Computed values

r2SCAN predicts that a Te-for-Se substitution (4-fold site) in Cr4TiSe8 in #164 (1 in 16) has a lattice parameter a of 7.278 Å, a length of lattice vector c of 6.013 Å, an average distance from the dopant site to its 4 nearest neighbors of 2.754 Å and a relative change in mean atomic volume of 1.902 %.

HSE06 gives a Cl-for-F substitution in K5H4F in #71 (1 in 5) a lattice parameter a of 4.000 Å, a unit cell dimension b of 5.645 Å, a length of lattice vector c of 19.99 Å, an average distance from the dopant site to its 6 nearest neighbors of 3.004 Å and a relative change in mean atomic volume of 2.965 %.

r2SCAN+D3(BJ) gives Rh substituting for Zr in 1T-ZrTe2 in P-3m1 (1 in 9) a lattice parameter a of 3.947 Å, a length of lattice vector c of 6.711 Å, an average distance from the dopant site to its 6 nearest neighbors of 2.746 Å and a relative change in mean atomic volume of -1.940 %.

r2SCAN gives AgSbTe2 in Fd-3m a lattice parameter a of 12.19 Å.

r2SCAN+D3(BJ) predicts that a S-for-Cl substitution in ThSe2Cl2 in #12 (1 in 12) has a lattice parameter a of 6.941 Å, a unit cell dimension b of 13.51 Å, a length of lattice vector c of 6.828 Å, an average distance from the dopant site to its 2 nearest neighbors of 2.638 Å and a relative change in mean atomic volume of -0.618 %.

r2SCAN predicts that Sn substituting for Ga in NaGaGeO4 in I-4 (1 in 5) has a lattice parameter a of 5.061 Å, a length of lattice vector c of 8.004 Å, an average distance from the dopant site to its 4 nearest neighbors of 2.064 Å and a relative change in mean atomic volume of 2.916 %.

r2SCAN predicts that TaCu3Zn2 in P4/mmm has a lattice parameter a of 2.822 Å and a length of lattice vector c of 9.965 Å.

r2SCAN predicts that Sc3ZnAl2 in #123 has a lattice parameter a of 3.310 Å, a length of lattice vector c of 10.39 Å, a crystal density of 3.708 g/cm3, an avg. NN distance r_NN of 2.900 Å and a minimum interatomic distance of 2.867 Å.

r2SCAN gives As substituting for Te (site 1 of 2) in Pb8Se5Te3 in C2/m (1 in 9) a lattice parameter a of 7.665 Å, a unit cell dimension b of 4.444 Å, a length of lattice vector c of 29.26 Å, an average distance from the dopant site to its 6 nearest neighbors of 2.997 Å and a relative change in mean atomic volume of -1.198 %.

r2SCAN gives a B-for-C substitution in HfTaCN in #156 (1 in 9) a lattice parameter a of 3.119 Å, a length of lattice vector c of 5.438 Å, an average distance from the dopant site to its 6 nearest neighbors of 2.249 Å and a relative change in mean atomic volume of 0.632 %.

r2SCAN predicts that an As-for-Te substitution (site 1 of 5) in CdHgZn3Te5 in #160 (1 in 20) has a lattice parameter a of 4.407 Å, a length of lattice vector c of 54.86 Å, an average distance from the dopant site to its 4 nearest neighbors of 2.433 Å and a relative change in mean atomic volume of -1.418 %.

r2SCAN predicts that Ti8Ru3Pd in P4/mmm has a lattice parameter a of 3.077 Å and a length of lattice vector c of 19.44 Å.

r2SCAN predicts that I substituting for Br (site 2 of 2) in Ca4PAsBr2 in P2/m (1 in 8) has a lattice parameter a of 7.422 Å, a unit cell dimension b of 4.283 Å, a length of lattice vector c of 7.516 Å, an average distance from the dopant site to its 6 nearest neighbors of 3.275 Å and a relative change in mean atomic volume of 1.364 %.

r2SCAN predicts that a Br-for-F substitution in Rb2ScAgF6 in #139 (1 in 18) has a lattice parameter a of 6.439 Å, a length of lattice vector c of 8.763 Å, a mean distance between the dopant and the closest atom of 2.524 Å and a relative change in mean atomic volume of 5.703 %.

r2SCAN gives scandium vanadate (ScVO4) in #13 a lattice parameter a of 4.750 Å, a unit cell dimension b of 5.249 Å, a length of lattice vector c of 4.947 Å, a crystal density of 4.338 g/cm3, an avg. NN distance r_NN of 1.822 Å and a β angle of the conventional unit cell of 96.97 deg. Experimentally, ScVO4 (I41/amd) has a density of 3600 kg/m³.

r2SCAN predicts that Rh substituting for Zn in Cu2ZnSnS4 in I-42m (1 in 4) (remark: doubtful: the run may have ended in a false, metastable or unconverged electronic or spin state) has a lattice parameter a of 5.463 Å, a length of lattice vector c of 10.62 Å, an average distance from the dopant site to its 4 nearest neighbors of 2.283 Å and a relative change in mean atomic volume of 0.013 %.

r2SCAN gives germanium(IV) sulfide (GeS2) in #43 a lattice parameter a of 11.30 Å, a unit cell dimension b of 22.69 Å, a length of lattice vector c of 7.793 Å, a crystal density of 2.726 g/cm3, an avg. NN distance r_NN of 2.226 Å and a minimum interatomic distance of 2.223 Å. Experiment gives it a = 11.66, b = 22.34, c = 6.86 Å (diffraction, on the paper's own axes) and a density of 3.01 g/cm³ (orthorhombic, 298 K).

r2SCAN predicts that a P-for-S substitution in Lu2S2Te in #71 (1 in 10) has a lattice parameter a of 4.107 Å, a unit cell dimension b of 5.287 Å, a length of lattice vector c of 12.97 Å, an average distance from the dopant site to its 4 nearest neighbors of 2.704 Å and a relative change in mean atomic volume of -0.026 %.

r2SCAN+D3(BJ) gives gallium(II) sulfide (GaS) in #12 a lattice parameter a of 15.96 Å, a unit cell dimension b of 3.577 Å, a length of lattice vector c of 9.373 Å, a crystal density of 3.904 g/cm3, an avg. NN distance r_NN of 2.330 Å and a β angle of the conventional unit cell of 103.8 deg. In the lab, GaS (hexagonal (lamellar), P63/mmc) shows a density of 3.86 g/cm³.

r2SCAN predicts that Mn substituting for Hf in HfTi4Al2C3 in R3m (1 in 4) has a lattice parameter a of 3.086 Å, a length of lattice vector c of 48.82 Å, an average distance from the dopant site to its 3 nearest neighbors of 2.075 Å and a relative change in mean atomic volume of -1.824 %.

r2SCAN gives a Ta-for-Ti substitution in TiNiGe in #129 (1 in 8) a lattice parameter a of 3.671 Å, a length of lattice vector c of 6.219 Å, an average distance from the dopant site to its 9 nearest neighbors of 2.690 Å and a relative change in mean atomic volume of 0.293 %.

r2SCAN predicts that Cs2Li3GaO4 in Ibam has a lattice parameter a of 5.020 Å, a unit cell dimension b of 9.985 Å and a length of lattice vector c of 11.86 Å.

r2SCAN gives an In-for-Zn substitution (site 3 of 4) in Cd4Zn4S7Se in #156 (1 in 12) a lattice parameter a of 4.025 Å, a length of lattice vector c of 26.46 Å, an average distance from the dopant site to its 4 nearest neighbors of 2.665 Å and a relative change in mean atomic volume of 1.694 %.

r2SCAN predicts that a Mg-for-Hg substitution in cinnabar mercuric telluride (1 in 12) has a lattice parameter a of 4.611 Å, a length of lattice vector c of 10.44 Å, an average distance from the dopant site to its 2 nearest neighbors of 2.797 Å and a relative change in mean atomic volume of -0.977 %.

PBEsol predicts that a film, in (111) orientation, of Mn3Rh (about 8 Å thick) has a lattice parameter a of 5.023 Å, an avg. NN distance r_NN of 2.340 Å and a separation of the outermost nuclei along the surface normal of 6.230 Å.

r2SCAN gives a Re-for-Fe substitution in rhombohedral BFO in #161 (1 in 8) a lattice parameter a of 5.609 Å, a length of lattice vector c of 13.84 Å, an average distance from the dopant site to its 6 nearest neighbors of 2.006 Å and a relative change in mean atomic volume of 0.916 %.

r2SCAN predicts that LaCuO3 in R-3c has a lattice parameter a of 5.488 Å and a length of lattice vector c of 13.17 Å. Measurements on it find a = 5.499, c = 13.217 Å (diffraction).

r2SCAN predicts that an Au-for-Zn substitution (site 1 of 3) in Hf6CuZn5 in #12 (1 in 10) has a lattice parameter a of 8.075 Å, a unit cell dimension b of 13.85 Å, a length of lattice vector c of 4.619 Å, an average distance from the dopant site to its 8 nearest neighbors of 2.881 Å and a relative change in mean atomic volume of 0.924 %.

r2SCAN gives an Y-for-Ca substitution in CaZr2TeO8 in #65 (1 in 4) a lattice parameter a of 6.802 Å, a unit cell dimension b of 6.907 Å, a length of lattice vector c of 6.609 Å, an average distance from the dopant site to its 6 nearest neighbors of 2.245 Å and a relative change in mean atomic volume of 0.959 %.

r2SCAN gives a Ge-for-N substitution (site 1 of 4) in Sc6AlN7 in #166 (4.76% Ge) a lattice parameter a of 3.172 Å, a length of lattice vector c of 54.54 Å, an average distance from the dopant site to its 6 nearest neighbors of 2.470 Å and a relative change in mean atomic volume of 3.497 %.

PBEsol gives a P-for-Se substitution (site 4 of 5) in Ge7SSe5Te in #8 (1 in 15) a lattice parameter a of 6.815 Å, a unit cell dimension b of 3.900 Å, a length of lattice vector c of 22.94 Å, an average distance from the dopant site to its 6 nearest neighbors of 2.618 Å and a relative change in mean atomic volume of -1.759 %.

r2SCAN gives a Mg-for-Zn substitution in antiperovskite Ni3ZnC (1 in 8) a lattice parameter a of 3.740 Å, an average distance from the dopant site to its 12 nearest neighbors of 2.784 Å and a relative change in mean atomic volume of 0.663 %.